First-principles data

We ran HSE06+D3 on rhombohedral Y2SSe2 (space group #166) and found that its volume per atom is 27 A^3/atom.
When orthorhombic La4CS2 (space group #65) is calculated with r2SCAN meta-GGA, the ρ(300 K) is 54 μΩ·cm.
We ran r2SCAN+SOC on Sc2GaSi2 (space group P4/mbm) and found that its volume per atom is 17 A^3/atom.
We ran RPA@r2SCAN on rhombohedral IrRh (space group #166) and found that its E_form is 0.0 eV per atom.
We ran DFT (PBEsol) on tetragonal Cu2InAlS4 (space group #121) (lattice fixed to that of Cu2GaAlS4) and found that its minimum optical phonon frequency ω_min at the Γ point (imaginary modes negative) is 60.34 cm^-1.
We ran TPSS on Ba2ZnO2BrCl (space group Cm) (remark: doubtful: it includes the strain energy of another functional's geometry) and found that its Ba2ZnO2Cl2–Ba2ZnO2Br2 mixing energy (C2/m endmembers as reference) is 3.624 meV/atom.
We ran mBEEF on hexagonal Ti6RhTe2 (space group #189) and found that its E_form is -0.6 eV per atom.
When Ta2CuAl3 (space group R-3m) is calculated with DFT (PBEsol) (remark: without LO-TO splitting), the highest optical phonon frequency at Γ is 551 cm^-1.
When tetragonal CdMg4S4Se (space group #119) is calculated with DFT (PBEsol), the computed electronic band gap is 2.5 eV.
We ran r2SCAN meta-GGA on rhombohedral MoV2TaC4 (space group #160) and found that its E_form is -0.4 eV per atom.
When rhombohedral CaCd2ZnSe4 (space group #160) is calculated with HSE06 hybrid DFT, the a-axis length is 4.320 Å, the c lattice constant is 43.05 Å, the ρ is 4.628 g/cm^3, the mean nearest-neighbour distance is 2.608 Å, the shortest Se–neighbor distance in the first coordination shell is 2.456 Å and the maximum first-shell bond length around selenium is 2.883 Å.
We ran HSE06 hybrid DFT on tetragonal Ga4NP2Sb (space group #115) (remark: without LO-TO splitting) and found that its highest optical phonon frequency at Γ is 450 cm^-1.
We ran r2SCAN meta-GGA on orthorhombic SnGeO4 (space group #30) and found that its computed smallest valence-to-conduction band gap at the same k-point is 2.237 eV.
We ran HSE06 hybrid DFT on TaTiRh4Al6 (space group I4/mmm) and found that its average DOS within approximately ±0.4 eV of the Fermi level is 0.258 states/eV per atom and its highest Γ-point phonon frequency of the simulation cell is 406.2 cm^-1.
When hexagonal Nb4B2SnTe (space group #187) is calculated with DFT (PBEsol), the bulk elastic modulus is 161 GPa.
When T′-lanthanum cuprate (space group #139) (+2% (001) biaxial strain, out-of-plane dimension fixed) is calculated with HSE06 hybrid DFT, the computed electronic band gap is 0.0 eV.
We ran PET-OMat-S (machine-learned potential) on cubic Rb2SnH6 (space group #225) and found that its volume per atom is 18 A^3/atom.
When CdGaSbTe (space group R3m) is calculated with DFT-LDA, the E_form is -0.2 eV per atom.
We ran DFT-LDA on orthorhombic ScPdAg (space group #42) and found that its average DOS within approximately ±0.4 eV of the Fermi level is 0.552 states/eV per atom.
When trigonal MgSn2Se2Te (space group #156) is calculated with r2SCAN meta-GGA, the ρ is 5.564 g/cm^3, the mean nearest-neighbour distance is 2.917 Å, the a-axis length is 4.235 Å, the c lattice constant is 10.52 Å and the mean distance between the magnesium site and the 6 closest atoms is 2.919 Å.
When monoclinic K2Li2PtO4 (space group #12) is calculated with mBEEF, the E_form is -1.5 eV per atom.
When hexagonal SrCo2Al3 (space group #191) is calculated with MS-B86bl, the volume per atom is 17 A^3/atom.
Experimentally, MoWC2 (P63/mmc) has a = 2.907, c = 11.372 Å (hexagonal P6_3/mmc, ceramic, X-ray diffraction). When hexagonal MoWC2 (space group #194) is calculated with r2SCAN meta-GGA, the ρ is 12.08 g/cm^3, the mean nearest-neighbour distance is 2.196 Å, the a-axis length is 2.913 Å, the c lattice constant is 11.36 Å and the mean distance between the tungsten site and the 6 closest atoms is 2.212 Å.
When rhombohedral AuBiS2 (space group #166) (under biaxial strain of +0.75% in the (0001) plane) is calculated with WC, the E(ε) − E(0) is 0.435 meV/atom and the mean in-plane stress σ_∥ (positive = tensile) is 0.315 GPa.
When Cd2Mg2SeTe3 (space group P3m1) is calculated with r2SCAN meta-GGA (remark: without LO-TO splitting), the highest optical phonon frequency at Γ is 274 cm^-1.
We ran r2SCAN meta-GGA on hexagonal HfZrIn (space group #194) and found that its ρ is 9.698 g/cm^3, its mean nearest-neighbour distance is 2.938 Å, its a-axis length is 5.021 Å, its c lattice constant is 6.032 Å, its mean Zr–neighbor distance (11 nearest neighbors) is 3.222 Å and its mean Hf–neighbor distance (11 nearest neighbors) is 3.121 Å.
When rhombohedral Cd3Hg2Se5 (space group #160) (under biaxial strain of +1% in the (10-10) plane) is calculated with vdW-DF3-opt2, the volume per atom is 30 A^3/atom.
We ran rSCAN on SrNiH6 (space group R-3m) and found that its volume per atom is 9 A^3/atom.
When orthorhombic NbWMo4 (space group #35) is calculated with DFT (PBEsol), the bulk elastic modulus is 268 GPa.
When monoclinic VW2 (space group #12) is calculated with r2SCAN meta-GGA, the E_form is -0.1 eV per atom.
When chalcopyrite-type zinc tin antimonide (ε_[110] = -3%, uniaxial) is calculated with vdW-DF-C09, the volume per atom is 32 A^3/atom.
When MoW3O6 (space group R3) is calculated with HSE06 hybrid DFT, the volume per atom is 10 A^3/atom.